DFT results

Formula & Symmetry & Case & observed & Theory & Remark & Result \\
\hline
perovskite NdScO$_3$ & - & - & a = 5.776, b = 8.003, c = 5.576 Å (orthorhombic perovskite, Pnma setting, powder X-ray diffraction, on the paper's own axes) & PBE0 & - & lattice constant a 5.791 Å; lattice constant b 8.008 Å; lattice constant c 5.570 Å \\
CeB$_4$ & P4/mbm & - & - & BLYP & - & energy of formation -0.59 eV/atom \\
CsGdHgSe$_3$ & Cmcm & on the r2SCAN+rVV10 structure & band gap = 2.54 eV (orthorhombic, single crystal, (010) face) & mBJ & - & computed band gap 1.52 eV \\
Ba$_2$GaSe$_4$ & P2$_1$/c & - & - & vdW-DF3-opt2 & - & energy of formation -1.47 eV/atom \\
antifluorite Mg2Sn & Fm-3m & - & formation enthalpy = -76.57 kJ/mol (antifluorite, 300 K) & PBEsol & - & energy of formation -0.21 eV/atom \\
ferroelectric LiNbO$_3$ & - & - & a = 5.149, c = 13.862 Å (ferroelectric rhombohedral, hexagonal setting, X-ray powder diffraction) & r²SCAN+D4 & - & lattice constant a 5.121 Å; lattice constant c 13.851 Å \\
alpha-GaN & - & - & highest zone-centre phonon = 692 cm⁻¹ (300 K, inelastic x-ray scattering) & PBEsol, harmonic, on the crystal relaxed again in that & without LO-TO splitting & top optical phonon 678 cm-1 \\
M'-YTaO$_4$ & P2/c & - & formation enthalpy = -2067 kJ/mol (M' monoclinic, powder, 298 K, oxide melt solution calorimetry with literature oxide enthalpies) & LAK & - & energy of formation -3.61 eV/atom \\
B2 LaMg & Pm-3m & - & formation enthalpy = -4.3 kcal/mol (298 K) & PBE+D3 & - & energy of formation -0.10 eV/atom \\
AlB2-type HfB2 & P6/mmm & - & bulk modulus = 210 GPa (298 K, derived from measured Young's and shear moduli; common value for TiB2, ZrB2 and HfB2) & PBE0 & - & bulk modulus 263 GPa \\
α-Fe2O3 & R-3c & - & C33 = 299.2 GPa (single crystal, 298 K, ultrasonic), C44 = 85 GPa (α, 300 K), C66 = 93.5 GPa (hematite, single crystal) & B3LYP & - & elastic constant C33 308 GPa; elastic constant C44 75.6 GPa; elastic constant C66 92.8 GPa \\
Na2Ti2As2O & I4/mmm & - & - & BEEF-vdW & - & volume 18.4 Å³/atom \\